Computed values

compound; symmetry; system; theory; remark; result; expt.
TlBPAs; R3m, no. 160; -; PET-OMAD-S (machine-learned potential); -; volume 20 Å3/atom; -
SiO2; Cc; +1% uniaxial strain along [010]; DFT (PBE); -; "elastic strain energy 0.110 meV/atom; applied uniaxial stress (σ > 0 for tension) 0.430 GPa"; -
RuCoGa2; P4/mmm, no. 123; at 6 GPa; r2SCAN meta-GGA; -; "N(E) within ~0.2 eV of E_F 0.474 states/eV per atom; average band velocity magnitude at E_F 4.337 10⁵ m/s"; -
GeSb2Se4; -; 2D slab; DFT (PBE); doubtful; vacuum work function 4.8 eV; -
TaSi5C6; P3m1, no. 156; -; PET-OMAD-S (machine-learned potential); -; enthalpy of formation -0.1 eV atom⁻¹; -
Fe3Co4Pt; Cmmm, no. 65; +2.4% uniaxial strain along [001]; PW91; -; magnetization M 1.9 μ_B/atom; -
K4AgAuBi2; C2/m, no. 12; -; LDA (VWN); -; directionally averaged hole effective mass (harmonic mean) 1.096 mₑ; -
Sr2Ca2Bi2O; Imm2, no. 44; -; SevenNet-0 (machine-learned potential); -; volume 30 Å3/atom; -
CaCdCr4O8; Pmmn; -; PBE+U; -; volume 12 Å3/atom; -
ordered In0.8Ga0.2Sb; R3m, no. 160; +0.5% uniaxial strain along [11-20]; DFT (PBE); -; "a 4.636 Å; c-axis lattice parameter 56.73 Å; calculated density 5.351 g/cm³; mean nearest-neighbor separation 2.818 Å; minimum distance from Ga to its nearest neighbors 2.703 Å; distance from gallium to the furthest atom in its first coordination sphere 2.797 Å"; -
PbGeO2; P4/nmm; -; DFT-LDA; -; calculated smallest valence-to-conduction band gap at the same k-point 1.439 eV; -
HfPtS4; P2/m, no. 10; -3.6% biaxial strain in the (100) plane; SevenNet-0+D3(BJ) (machine-learned potential); without LO-TO splitting; top zone-centre optical mode 348 cm-1; -
RuIr; P4/mmm; +2.25% biaxial strain in the (001) plane; DFT (PBEsol); -; lowest zone-center optical phonon frequency (negative if imaginary) 148.6 cm-1; -
ordered Mg0.25Zn0.75O; Pmm2, no. 25; -0.8% uniaxial strain along [100]; DFT (PBE); -; "a 3.247 Å; b-axis length 6.521 Å; c-axis lattice parameter 4.631 Å; calculated density 4.817 g/cm³; mean nearest-neighbor separation 1.992 Å; minimum distance from Zn to its nearest neighbors 1.996 Å"; -
ordered Sn0.5Ge0.5Se; P4/mmm, no. 123; -; DFT (PBEsol); -; "a 4.076 Å; c-axis lattice parameter 5.765 Å; calculated density 6.055 g/cm³; mean nearest-neighbor separation 2.882 Å"; -
VSi; Fm-3m, no. 225; -; RPBE; -; volume 15 Å3/atom; -
ordered Ge0.0625Si0.9375; Amm2, no. 38; +1.5% biaxial strain in the (010) plane; r2SCAN meta-GGA; -; "distance from germanium to the furthest atom in its first coordination sphere 2.421 Å; (010) out-of-plane strain -0.651 %"; -
CuZnO2; P-4m2; -; optB88-vdW; doubtful; volume 12 Å3/atom; -
rutile TiO2; P42/mnm; -0.5% biaxial strain in the (001) plane; DFT (PBEsol); -; volume 10 Å3/atom; unstrained TiO2 (P42/mnm): volume = 10.39 Å³/atom (diffraction)
Cd4Mn2O7; Cmce; -; PBE+U; -; "a 12.14 Å; b-axis length 5.570 Å; c-axis lattice parameter 9.933 Å"; -
BaSrLaRuO6; R3, no. 146; -3% biaxial strain in the (0001) plane; SevenNet-l3i5+D3(BJ) (machine-learned potential); -; "elastic strain energy 9.879 meV/atom; average in-plane stress (tensile positive) -2.425 GPa"; -
Ge; -; 2D slab; r2SCAN meta-GGA; -; "N(E) within ~0.2 eV of E_F 0.092 states/eV per atom; average two-dimensional elastic modulus E_2D 57.53 N/m"; -
Ta3VO10; Pm, no. 6; at 4 GPa; MACE-MPA-0+D3(BJ) (machine-learned potential); -; volume 12 Å3/atom; -
MnFePt6; P4/mmm, no. 123; on the lattice of MnFeNi6; DFT (PBEsol); -; magnetization M 0.9 μ_B/atom; -